Simulation summary

crystal & space group & system & method & remark & result & lab value \\
\hline
GaAlCdS$_4$ & I$\bar{4}$, no. 82 & - & PET-OMAD-S (machine-learned potential) & - & ΔE$_f$ -0.84 eV atom⁻¹ & - \\
vacancy-ordered double perovskite rubidium hexachlorostannate (111) & - & 17.5 Å slab & DFT-r2SCAN & - & computed band-gap energy 3.18 eV & bulk Rb2SnCl6 (Fm-3m): optical gap 4.42 eV (powder, diffuse reflectance) \\
In$_2$Cu$_3$ScO$_6$ (010) & C2/m, no. 12 & 14.8 Å slab & DFT-HSE06 & - & computed band-gap energy 1.73 eV & - \\
W2MoSi6 & Fmmm & (010) surface, 11.8 Å film & DFT-r2SCAN & - & electronic DOS in a window of about ±0.2 eV centered on the Fermi energy 0.329 states/eV per atom & - \\
ZnInAlS4 & R3m & neutral Al-on-Zn antisite, 28-atom cell, from the pure elements & DFT-r2SCAN & doubtful: it includes the strain energy of another functional's geometry & formation energy E$_f$ -0.04 eV & - \\
BiSbSe$_3$ & R3m, no. 160 & 2D sheet, 1L & PET-MAD-S 1.6+D3(BJ) (machine-learned potential) & - & energy of cleavage 0.36 J/m² & - \\
Sn$_2$GeSi & R3m, no. 160 & Sb-for-Sn substitution (next to 1 Ge and 3 Si), 25% Sb substitution & DFT-r2SCAN & - & electronic DOS in a window of about ±0.4 eV centered on the Fermi energy 0.247 states/eV per atom & - \\
SnTiS$_4$ & - & 2D sheet & DFT-PBE & - & electron affinity (EA) 6.33 eV & - \\
Zn$_6$S$_5$Se & P3m1, no. 156 & - & vdW-DF-cx & - & computed largest energy gap near the Fermi level 1.908 eV; computed E$_{gap}$ (HOMO-LUMO) 1.908 eV & - \\
Bi$_2$Sn$_2$Ni$_3$ (001) & C2/m, no. 12 & 15.6 Å slab & DFT-PBEsol & - & electron work function 4.23 eV & - \\
Bi$_2$K & I4$_1$/amd, no. 141 & - & DFT-PBEsol & - & computed band-gap energy 0.00 eV & Bi2K (Fd-3m): band gap 0 eV (a metal, no gap) \\
AgAl5 & C2/m & (100) surface, 14.1 Å film & DFT-PBEsol & - & electron work function 4.07 eV & - \\
TiIrO4 & Cmmm & neutral Ti vacancy, 24-atom cell & DFT-PBEsol & - & average outward relaxation of the first-neighbor shell around the defect 0.153 Å; largest atomic shift in the host crystal 0.197 Å & - \\
Pb$_4$Te$_3$Se & - & 2D sheet & DFT-PBEsol & - & average distance from each atom to its closest neighbor 2.942 Å; out-of-plane distance between the outermost atoms 3.400 Å; length of lattice vector a 9.018 Å; unit-cell parameter b 9.040 Å; average distance between Se and its 5 nearest neighbours 3.113 Å; average distance between Te and its 5 nearest neighbours 3.172 Å & - \\
VNbTa$_2$O$_{10}$ & Pm, no. 6 & - & PBE0 & - & computed band-gap energy 3.58 eV & - \\
GaB$_2$N$_2$As (010) & Cm, no. 8 & 9.1 Å slab & PBE0@PBE & doubtful: the cells may differ in a second way, such as a distortion that only some of them made, so their differences needn't come from the stated change & computed smallest valence-to-conduction band gap at the same k-point 2.970 eV & - \\
ZnMg$_3$O$_4$ & R$\bar{3}$m, no. 166 & N-for-O substitution (next to 6 Mg), 1 out of 36 & PBE+U & - & total spin moment per cell 1 μ_B; maximum atom-resolved spin moment 0.470 μ_B & - \\
vanadium disulfide & P$\bar{3}$m1, no. 164 & 2D sheet, number of layers: 3 & r²SCAN+rVV10 & - & electronic DOS in a window of about ±0.2 eV centered on the Fermi energy 0.737 states/eV per atom & - \\
Sn$_2$S$_3$Se & Pm, no. 6 & 2D sheet, number of layers: 3 & PBEsol+D3(BJ) & doubtful & electron affinity (EA) 5.29 eV & - \\
2H-WSe2 & P63/mmc & - & HSE06@PBE & - & computed largest energy gap near the Fermi level 1.428 eV; computed E$_{gap}$ (HOMO-LUMO) 1.428 eV & band gap 1.3 eV (2H, time-resolved ARPES) \\
Al$_3$GaP$_3$As (11$\bar{2}$0) & R3m, no. 160 & 9.7 Å slab & r²SCAN+rVV10 & - & electron affinity (EA) 4.61 eV & - \\
WTaN$_2$ & Pmc2$_1$, no. 26 & - & DFT-PBE & - & electronic DOS in a window of about ±0.2 eV centered on the Fermi energy 0.410 states/eV per atom & - \\
Mo$_2$SeTe$_3$ & P3m1, no. 156 & Bi-for-Se substitution, 1 out of 4 & rev-vdW-DF2 & - & length of lattice vector a 3.505 Å; c-axis lattice parameter 13.72 Å; mean dopant-site bond length (CN = 3) 2.827 Å; change in average atomic volume 1.136 % & - \\
MoTa$_2$C$_3$ & C2/m, no. 12 & - & DFT-r2SCAN & - & length of lattice vector a 13.67 Å; unit-cell parameter b 3.141 Å; c-axis lattice parameter 6.263 Å; density ρ 12.52 g/cm^3; average distance from each atom to its closest neighbor 2.198 Å; lattice parameter β (conventional cell) 103.0 deg & - \\
Fe$_2$Li$_2$PAs & P4mm, no. 99 & Mg-for-Li substitution (next to 4 As, 4 Fe and 1 P), 25% Mg substitution & rSCAN & - & electronic DOS in a window of about ±0.4 eV centered on the Fermi energy 0.448 states/eV per atom & - \\
CdMgS$_2$ & P3m1, no. 156 & neutral vacant Mg site, 36-atom cell, μ$_i$ = μ$_i$(pure element) & DFT-r2SCAN & - & formation energy E$_f$ 6.51 eV & - \\
Ti$_2$ZrN$_3$ & I4/mmm, no. 139 & Nb-for-Ti substitution, 1 out of 10 & DFT-PBE & - & length of lattice vector a 3.115 Å; c-axis lattice parameter 13.19 Å; mean dopant-site bond length (CN = 6) 2.238 Å; change in average atomic volume 0.638 % & - \\
ReMgSr$_2$O$_6$ & Fm$\bar{3}$m, no. 225 & neutral vacant Mg site, 40-atom cell, μ$_i$ = μ$_i$(pure element) & DFT-PBEsol & doubtful: it includes the strain energy of another functional's geometry & formation energy E$_f$ 4.40 eV & - \\
CuNi$_2$Ru$_2$ (001) & C2/m, no. 12 & 16.1 Å slab & DFT-PBEsol & - & average distance from each atom to its closest neighbor 2.475 Å; extent of the slab's atomic coordinates along the surface normal 14.71 Å; separation of the closest pair of atoms 2.453 Å & - \\
Ti$_3$SrBa$_2$O$_9$ & Pm, no. 6 & neutral vacant Ti site (site 1 of 2), supercell size: 30 atoms & DFT-r2SCAN & - & total spin moment per cell 3.999 μ_B; maximum atom-resolved spin moment 0.561 μ_B & - \\
HfIn$_3$Sc$_3$MgO$_{12}$ & C2, no. 5 & - & DFT-HSE06 & - & computed band-gap energy 4.02 eV & - \\
Al$_2$ScInO$_6$ (010) & P2$_1$/c, no. 14 & 7.7 Å slab & DFT-HSE06 & - & computed smallest valence-to-conduction band gap at the same k-point 4.010 eV & - \\